Within MACE-MPA-0 (machine-learned potential), hexagonal Mo1 N2 Nb1 [P63/mmc] is found to have a VRH shear modulus G of 183.2 GPa, a polycrystalline Young's modulus (Hill) of 476.0 GPa, a C11 of 609.8 GPa, a C12 of 252.9 GPa, a C13 of 258.4 GPa and a C33 of 832.0 GPa.

Within PET-OMat-S (machine-learned potential), Ge5SSe2Te2 [Cm] is found to have a VRH shear modulus G of 18.46 GPa, a polycrystalline Young's modulus (Hill) of 46.26 GPa, a VRH Poisson's ratio of 0.253, a polycrystalline longitudinal elastic wave velocity vl of 3.241 km s⁻¹, a S-wave velocity of the polycrystalline material of 1.865 km s⁻¹ and a θD^el of 210.1 K.

In experiments on Al1 As1 (F-43m), the shear modulus is 42.4 GPa, the Young's modulus is 116 GPa, the C11 is 119.3 GPa (zinc blende, 300 K), the C12 is 57.5 GPa (zincblende), the C44 is 59.9 GPa (zinc blende, 77 K) and the Poisson's ratio is 0.26 (zincblende). Within GFN1-xTB (tight binding), Al1 As1 is found to have a VRH shear modulus G of 27.50 GPa, a polycrystalline Young's modulus (Hill) of 72.57 GPa, a C11 of 89.98 GPa, a C12 of 55.56 GPa, a C44 of 37.65 GPa and a VRH Poisson's ratio of 0.320.

hexagonal N6 Nb1 Ta5 [P-62m] was studied in PET-OMat-S (machine-learned potential), where its VRH shear modulus G equals 174.6 GPa, its polycrystalline Young's modulus (Hill) equals 441.0 GPa, its C11 equals 512.3 GPa, its C12 equals 217.8 GPa, its C13 equals 173.3 GPa and its C33 equals 637.2 GPa.

Within PET-OMAD-S (machine-learned potential), monoclinic Al3 Ga1 In2 N6 [Cm] is found to have a VRH shear modulus G of 84.61 GPa, a polycrystalline Young's modulus (Hill) of 217.7 GPa, a highest Γ-point phonon frequency of the simulation cell of 731.1 cm⁻¹, an energy of mixing ΔE_mix (reference states: InAl2N3 and InGa2N3, both in space group Cm) of -0.101 meV per atom, a VRH Poisson's ratio of 0.286 and a calculated Vickers hardness (empirical relation) of 12.78 GPa.

tetragonal Au1 Co1 Zr4 [I422] was studied in EAM (force field), where its VRH shear modulus G equals 12.95 GPa, its polycrystalline Young's modulus (Hill) equals 37.47 GPa, its C11 equals 125.5 GPa, its C12 equals 124.4 GPa, its C13 equals 100.7 GPa and its C33 equals 157.7 GPa.

HfWO4 [P21] was studied in PBEsol (remark: doubtful), where its VRH shear modulus G equals 103.0 GPa, its polycrystalline Young's modulus (Hill) equals 272.6 GPa, its VRH Poisson's ratio equals 0.324, its polycrystalline longitudinal elastic wave velocity vl equals 6.000 km s⁻¹, its S-wave velocity of the polycrystalline material equals 3.064 km s⁻¹ and its θD^el equals 463.0 K.

trigonal Hg3 S2 Se3 Te1 Zn3 [P31m] was studied in r2SCAN+rVV10, where its VRH shear modulus G equals 19.11 GPa, its polycrystalline Young's modulus (Hill) equals 51.75 GPa, its highest Γ-point phonon frequency of the simulation cell equals 299.3 cm⁻¹, its VRH Poisson's ratio equals 0.354, its polycrystalline longitudinal elastic wave velocity vl equals 3.551 km s⁻¹ and its S-wave velocity of the polycrystalline material equals 1.687 km s⁻¹.

rhombohedral Al1 In1 O3 [R32] was studied in MACE-MPA-0 (machine-learned potential), where its VRH shear modulus G equals 86.37 GPa, its polycrystalline Young's modulus (Hill) equals 224.4 GPa, its C11 equals 331.6 GPa, its C12 equals 156.4 GPa, its C13 equals 109.3 GPa and its C33 equals 277.4 GPa.

monoclinic C5 Hf6 [C2/m] was studied in PET-MAD-S 1.6 (machine-learned potential), where its VRH shear modulus G equals 147.7 GPa, its polycrystalline Young's modulus (Hill) equals 349.1 GPa, its VRH Poisson's ratio equals 0.182, its polycrystalline longitudinal elastic wave velocity vl equals 5.501 km s⁻¹, its S-wave velocity of the polycrystalline material equals 3.431 km s⁻¹ and its θD^el equals 471.4 K.

Within MACE-MPA-0 (machine-learned potential), tetragonal Bi1 O8 Si2 Ta1 [I-4m2] is found to have a VRH shear modulus G of 68.18 GPa, a polycrystalline Young's modulus (Hill) of 182.9 GPa, a C11 of 315.6 GPa, a C12 of 85.07 GPa, a C13 of 136.4 GPa and a C33 of 414.8 GPa.

Within LDA, tetragonal ordered AgIn0.5Ga0.5Te2 [I-4] is found to have a VRH shear modulus G of 17.61 GPa, a polycrystalline Young's modulus (Hill) of 47.46 GPa, an energy of mixing ΔE_mix (reference states: AgInTe2 and AgGaTe2, both in space group I-42d) of 1.780 meV per atom, a VRH Poisson's ratio of 0.348, a polycrystalline longitudinal elastic wave velocity vl of 3.488 km s⁻¹ and a S-wave velocity of the polycrystalline material of 1.684 km s⁻¹.

Within rVV10+SOC, tetragonal ordered PbSe0.5S0.5 [P4/mmm] is found to have a VRH shear modulus G of 26.96 GPa, a polycrystalline Young's modulus (Hill) of 68.77 GPa, an energy of mixing ΔE_mix (reference states: PbSe and PbS, both in space group Fm-3m) of 12.43 meV per atom, a VRH Poisson's ratio of 0.276, a polycrystalline longitudinal elastic wave velocity vl of 3.389 km s⁻¹ and a S-wave velocity of the polycrystalline material of 1.886 km s⁻¹.

Within MACE-MPA-0 (machine-learned potential), Ta2AsPO10 [C2] is found to have a VRH shear modulus G of 39.25 GPa, a polycrystalline Young's modulus (Hill) of 98.25 GPa, a highest Γ-point phonon frequency of the simulation cell of 1076 cm⁻¹, an energy of mixing ΔE_mix (reference states: TaPO5 and TaAsO5, both in space group C2/c) of 0.433 meV per atom, a VRH Poisson's ratio of 0.252 and a polycrystalline longitudinal elastic wave velocity vl of 4.730 km s⁻¹.

tetragonal ordered CdSe0.8Te0.2 [I-4m2] was studied in bond-order (force field), where its VRH shear modulus G equals 19.38 GPa, its polycrystalline Young's modulus (Hill) equals 51.43 GPa, its C11 equals 76.75 GPa, its C12 equals 31.37 GPa, its C13 equals 40.18 GPa and its C33 equals 69.54 GPa.

Within PET-OMat-S (machine-learned potential), tetragonal Ga1 In5 Pt3 [I-4m2] is found to have a VRH shear modulus G of 22.79 GPa, a polycrystalline Young's modulus (Hill) of 62.97 GPa, a C11 of 121.2 GPa, a C12 of 71.90 GPa, a C13 of 73.63 GPa and a C33 of 117.1 GPa.

rhombohedral ordered SnS1.25Se0.75 [R3m] was studied in MACE-MPA-0 (machine-learned potential), where its VRH shear modulus G equals 22.47 GPa, its polycrystalline Young's modulus (Hill) equals 55.40 GPa, its C11 equals 69.14 GPa, its C12 equals 20.65 GPa, its C13 equals 14.81 GPa and its C33 equals 72.12 GPa.

Al7GaTe4Se4 [R3m] was studied in PET-OMat-S+D3(BJ) (machine-learned potential), where its VRH shear modulus G equals 15.87 GPa, its polycrystalline Young's modulus (Hill) equals 39.72 GPa, its C11 equals 77.43 GPa, its C12 equals 20.95 GPa, its C13 equals 8.51 GPa and its C33 equals 33.08 GPa.

Within r2SCAN+D3(BJ)-ATM, Mg3ZnCd2S3Se3 [P31m] is found to have a VRH shear modulus G of 19.13 GPa, a polycrystalline Young's modulus (Hill) of 51.76 GPa, a highest Γ-point phonon frequency of the simulation cell of 331.7 cm⁻¹, an energy of mixing ΔE_mix (reference states: MgZnSSe and MgCdSSe, both in space group P3m1) of -4.500 meV per atom, a VRH Poisson's ratio of 0.353 and a polycrystalline longitudinal elastic wave velocity vl of 4.618 km s⁻¹.

In experiments on Sn3N4 (γ, spinel, Fd-3m), the shear modulus is 64 GPa (nanoindentation). Within PET-OMat-S (machine-learned potential), β-Sn3N4 [P63/m] is found to have a VRH shear modulus G of 29.66 GPa, a polycrystalline Young's modulus (Hill) of 81.61 GPa, a C11 of 148.2 GPa, a C12 of 99.39 GPa, a C13 of 64.47 GPa and a C33 of 240.3 GPa.

orthorhombic Ge1 O4 Ru1 [Cmmm] was studied in SevenNet-l3i5 (machine-learned potential), where its VRH shear modulus G equals 85.31 GPa, its polycrystalline Young's modulus (Hill) equals 227.2 GPa, its VRH Poisson's ratio equals 0.331, its polycrystalline longitudinal elastic wave velocity vl equals 7.305 km s⁻¹, its S-wave velocity of the polycrystalline material equals 3.669 km s⁻¹ and its θD^el equals 561.6 K.

Within MACE-MPA-0 (machine-learned potential), orthorhombic Pt1 Ru11 [Pmm2] is found to have a VRH shear modulus G of 199.0 GPa, a polycrystalline Young's modulus (Hill) of 501.0 GPa and a VRH Poisson's ratio of 0.259.

orthorhombic Al1 N4 Sc2 Y1 [Pmmm] was studied in PET-OMAD-S (machine-learned potential), where its VRH shear modulus G equals 135.3 GPa, its polycrystalline Young's modulus (Hill) equals 330.0 GPa, its highest Γ-point phonon frequency of the simulation cell equals 647.9 cm⁻¹, its VRH Poisson's ratio equals 0.219, its polycrystalline longitudinal elastic wave velocity vl equals 8.843 km s⁻¹ and its S-wave velocity of the polycrystalline material equals 5.302 km s⁻¹.

Within PET-OMat-S (machine-learned potential), hexagonal Au3 Ca3 P1 Sb2 [P-6] is found to have a VRH shear modulus G of 18.96 GPa, a polycrystalline Young's modulus (Hill) of 51.33 GPa, a C11 of 76.74 GPa, a C12 of 47.99 GPa, a C13 of 47.05 GPa and a C33 of 89.00 GPa.

Within PBE, cubic Br3 F1 Na4 [Pm-3m] is found to have a VRH shear modulus G of 12.63 GPa, a polycrystalline Young's modulus (Hill) of 31.70 GPa, a highest Γ-point phonon frequency of the simulation cell of 182.5 cm⁻¹, a VRH Poisson's ratio of 0.255, a polycrystalline longitudinal elastic wave velocity vl of 3.609 km s⁻¹ and a S-wave velocity of the polycrystalline material of 2.071 km s⁻¹.

Measurements on Al1 Sb1 (F-43m) find a shear modulus of 33 GPa (polycrystal, 298 K), a Young's modulus of 79.4 GPa (zincblende, isotropic polycrystal average), a C11 of 87.7 GPa (single crystal, 300 K), a C12 of 44.3 GPa (cubic ZnS structure), a C44 of 41.55 GPa (sphalerite, 300 K, ultrasonic wave propagation) and a Poisson's ratio of 0.33 (zincblende). Within PBE+D4, Al1 Sb1 is found to have a VRH shear modulus G of 30.12 GPa, a polycrystalline Young's modulus (Hill) of 76.16 GPa, a C11 of 81.71 GPa, a C12 of 39.98 GPa, a C44 of 38.51 GPa and a VRH Poisson's ratio of 0.264.

Within PBE, trigonal As3 Ga6 N1 P2 [P31m] is found to have a VRH shear modulus G of 46.39 GPa, a polycrystalline Young's modulus (Hill) of 115.5 GPa, a highest Γ-point phonon frequency of the simulation cell of 509.2 cm⁻¹ and an energy of mixing ΔE_mix (reference states: Ga2PAs and Ga2NAs, both in space group P3m1) of -21.96 meV per atom.

In experiments on Co1 Fe1 Ni1 (alloy, Fm-3m), the shear modulus is 65 GPa (isotropic average from single-crystal sound velocities). In experiments on Co1 Fe1 Ni1 (fcc, Fm-3m), the Young's modulus is 162.3 GPa (tensile test). Within SevenNet-l3i5 (machine-learned potential), monoclinic Co1 Fe1 Ni1 [P2/m] is found to have a VRH shear modulus G of 67.49 GPa and a polycrystalline Young's modulus (Hill) of 177.3 GPa.

Within r2SCAN+D4, rhombohedral ordered In0.5Ga0.5AlO3 [R3] is found to have a VRH shear modulus G of 110.9 GPa, a polycrystalline Young's modulus (Hill) of 286.0 GPa, a highest Γ-point phonon frequency of the simulation cell of 711.8 cm⁻¹, a VRH Poisson's ratio of 0.289, a polycrystalline longitudinal elastic wave velocity vl of 8.079 km s⁻¹ and a S-wave velocity of the polycrystalline material of 4.398 km s⁻¹.

Measurements on GaN (P63mc) find a shear modulus of 118 GPa, a Young's modulus of 295 GPa (nanoindentation), a C11 of 390 GPa (wurtzite), a C12 of 145 GPa (wurtzite, single crystal, bulk), a C13 of 106 GPa (single crystal, 300 K) and a C33 of 398 GPa (single crystal, 300 K). Within PBEsol, wurtzite GaN [P63mc] is found to have a VRH shear modulus G of 107.2 GPa, a polycrystalline Young's modulus (Hill) of 270.3 GPa, a C11 of 344.4 GPa, a C12 of 128.2 GPa, a C13 of 92.78 GPa and a C33 of 381.4 GPa.

In experiments on Al (Fm-3m), the shear modulus is 26.1 GPa (fcc, polycrystal), the Young's modulus is 71 GPa (in tension), the C11 is 106.8 GPa (fcc, 298 K), the C12 is 61 GPa (fcc, single crystal, 298 K), the C44 is 28.5 GPa (single crystal, 293 K, ultrasonic) and the Poisson's ratio is 0.345 (isotropic). Within optB88-vdW, Al is found to have a VRH shear modulus G of 15.58 GPa, a polycrystalline Young's modulus (Hill) of 43.35 GPa, a C11 of 76.25 GPa, a C12 of 61.23 GPa, a C44 of 25.30 GPa and a VRH Poisson's ratio of 0.391.

Within SevenNet-0 (machine-learned potential), orthorhombic Fe1 Ni2 Pt2 Y1 [Amm2] is found to have a VRH shear modulus G of 46.67 GPa, a polycrystalline Young's modulus (Hill) of 127.5 GPa, a highest Γ-point phonon frequency of the simulation cell of 293.4 cm⁻¹, a VRH Poisson's ratio of 0.366, a polycrystalline longitudinal elastic wave velocity vl of 4.404 km s⁻¹ and a S-wave velocity of the polycrystalline material of 2.027 km s⁻¹.